Calculated properties

EV93 gives Cu₃Mo₄YO₁₂ (Im3̄) a density of states within about 0.4 eV of the Fermi level of 0.543 states/eV per atom. r2SCAN+rVV10 predicts that Zn_Cu (next to 8 Cu and 4 Pt) in Cu₅AuPt₂ (I4/mmm) (1/20 substitution) has a density of states within about 0.4 eV of the Fermi level of 0.364 states/eV per atom. GAM predicts that a vanadium-for-tungsten substitution (next to 4 Ag, 4 Al and 4 Cu) in Al₃CuAg₂W₂ (P4mm) (1/8 substitution) has a density of states within about 0.4 eV of the Fermi level of 0.619 states/eV per atom, a spin polarisation near the Fermi level of 1.54 %, a net spin moment of the cell of 2.578 μB and a largest spin moment on one atom of 2.245 μB. HSE12 predicts that Sn₂ZrSc₃ (P4̄m2) (remark: doubtful: the average over energy may be far from the value at the Fermi level itself, and can even change the other way) has a density of states within about 0.4 eV of the Fermi level of 0.484 states/eV per atom. HSE12s predicts that Sn substituting for Si in Fe4IrCoSi2 (P-4m2) (1 in 8) has a density of states within about 0.4 eV of the Fermi level of 0.196 states/eV per atom, a spin polarisation near the Fermi level of 18.10 %, a net spin moment of the cell of 54.01 μB and a largest spin moment on one atom of 3.399 μB. DFT-HSE06 predicts that neutral Va_Ge (next to 4 Ni and 4 Pt) in Ni₃Pt₃Ge₄ (Amm2) (30 atoms/cell) has a density of states within about 0.4 eV of the Fermi level of 0.309 states/eV per atom. As measured, Cr2NiO4 (Fddd) has an ordered moment of 1.83 μB (for Ni, 2 K, neutron powder diffraction). optB88-vdW gives tetragonal Cr₂NiO₄ a density of states within about 0.4 eV of the Fermi level of 1.040 states/eV per atom, a spin polarisation near the Fermi level of 6.76 % and a largest spin moment on one atom of 2.577 μB. DFT-r2SCAN predicts that Al_Si in Co₇Si (Fm3̄m) (1/4 substitution) has a density of states within about 0.4 eV of the Fermi level of 0.716 states/eV per atom, a spin polarisation near the Fermi level of -53.03 %, a net spin moment of the cell of 45.89 μB and a largest spin moment on one atom of 1.880 μB.